DFT results

Within PET-OMat-S (machine-learned potential), CrTiNbN3 (P3m1) is found to have a mean atomic volume of 9.8 Å³ per atom.
triclinic PtV₅Ba₆O₁₈ (P1) was studied in PBE+U, where its mean atomic volume equals 13.5 Å³ per atom.
hexagonal AgAu₂Ge (P-6m2) was studied in PBE+D3(BJ), where its mean atomic volume equals 19.7 Å³ per atom.
Within AM05, orthorhombic CdCa₃F₈ (Cmmm) is found to have a mean atomic volume of 13.5 Å³ per atom.
Within SevenNet-0 (machine-learned potential), tetragonal Sr₂SbF (P4/mmm) is found to have a mean atomic volume of 30.0 Å³ per atom.
Within MS2, Cs2PtSi2 (P-3m1) is found to have a mean atomic volume of 44.4 Å³ per atom.
Within WC, GeSn4S2Te3 (I4mm) (at 1 GPa) is found to have a mean atomic volume of 27.4 Å³ per atom.
Within vdW-DF-cx, tetragonal ZnSn₃O₄ (P4mm) is found to have a mean atomic volume of 17.0 Å³ per atom.
Within DFT-PBEsol, trigonal CuRhCs₄C₄ (P-3m1) is found to have a mean atomic volume of 27.8 Å³ per atom.
orthorhombic VTa₃Se₁₀ (Amm2) (at 1 GPa) was studied in DFT-r2SCAN, where its mean atomic volume equals 31.1 Å³ per atom.
Within DFT-PBE, monoclinic Ge₂Sc₂S₂Te₃ (Cm) (at 3 GPa) is found to have a mean atomic volume of 24.8 Å³ per atom.
Within PET-OMAD-S (machine-learned potential), tetragonal SnTiSr₂O₆ (P4/mmm) is found to have a mean atomic volume of 12.6 Å³ per atom.
Within DFT-PBEsol, tetragonal SnTiCs₄Cl₁₂ (P4/mmm) is found to have a mean atomic volume of 30.0 Å³ per atom.
orthorhombic ZnHg₂CdTe₄ (Pmm2) (+1.2% uniaxial strain along [001]) was studied in MACE-MPA-0+D3(BJ) (machine-learned potential), where its mean atomic volume equals 33.5 Å³ per atom.
orthorhombic SnF₂Br₂ (Cmmm) was studied in PBE+D3(BJ), where its mean atomic volume equals 28.3 Å³ per atom.
monoclinic Ta₂AlLuSe₈ (Cm) was studied in DFT-PBEsol, where its mean atomic volume equals 25.8 Å³ per atom.
tetragonal ZnMg₃O₄ (P4/mmm) (-1.2% uniaxial strain along [001]) was studied in rigid-ion Morse (force field), where its mean atomic volume equals 9.4 Å³ per atom.
Within DFT (LDA), hexagonal iron monosilicide (FeSi) (P6₃/mmc) (started as wurtzite) (remark: doubtful) is found to have a mean atomic volume of 14.1 Å³ per atom.
Within DFT-PBE, trigonal SnCuNi₂ (P3m1) (-1.5% biaxial strain in the (0001) plane) is found to have a mean atomic volume of 13.2 Å³ per atom. Experiment gives unstrained SnCuNi2 (Fm-3m) a volume of 13.05 Å³/atom (diffraction).
Within SevenNet-l3i5 (machine-learned potential), HfZr2TiO8 (P-4m2) (at 16 GPa) is found to have a mean atomic volume of 10.3 Å³ per atom.
orthorhombic Si₂GeSn (Pmm2) (+3% biaxial strain in the (001) plane) was studied in DFT (LDA), where its mean atomic volume equals 24.1 Å³ per atom.
rhombohedral Cu₄Ni (R-3m) was studied in DFT-PBEsol, where its mean atomic volume equals 11.0 Å³ per atom.
Within PBE+D3(BJ), hexagonal AlB₃N₄ (P-6m2) is found to have a mean atomic volume of 10.7 Å³ per atom.
rhombohedral Cd₂SSe (R-3m) (+0.8% biaxial strain in the (0001) plane) was studied in DFT-PBE, where its mean atomic volume equals 22.4 Å³ per atom.
TaNbMo2Ni12 (Pmm2) (-2.25% biaxial strain in the (001) plane) was studied in DFT (LDA), where its mean atomic volume equals 11.1 Å³ per atom.
Within AM05, tetragonal Ga₂TeS (P4/mmm) (at 1 GPa) is found to have a mean atomic volume of 20.9 Å³ per atom.
Within PET-MAD-S 1.6 (machine-learned potential), m-hafnium oxide (+1.2% biaxial strain in the (001) plane) is found to have a mean atomic volume of 11.7 Å³ per atom. Measurements on unstrained HfO2 (P21/c) find a volume of 11.53 Å³/atom (diffraction).
monoclinic Au₃RbS₂ (C2/m) was studied in DFT-PBE, where its mean atomic volume equals 30.0 Å³ per atom.
Within CHGNet 0.3.0 (machine-learned potential), rhombohedral Hg₃CdMg₂O₆ (R3) (+1% biaxial strain in the (0001) plane) is found to have a mean atomic volume of 16.1 Å³ per atom.
monoclinic Ag₆GeMoS₈ (Pm) was studied in DFT-PBEsol, where its mean atomic volume equals 21.7 Å³ per atom.
TaW3S2Se6 (Pm) (+0.75% uniaxial strain along [001]) was studied in GFN1-xTB (tight binding), where its mean atomic volume equals 18.2 Å³ per atom.
Within LAK, tetragonal lanthanum oxychloride (P4/nmm) (+1.5% biaxial strain in the (100) plane) is found to have a mean atomic volume of 20.5 Å³ per atom. When unstrained LaOCl (P4/nmm) is measured, the volume is 19.46 Å³/atom (diffraction).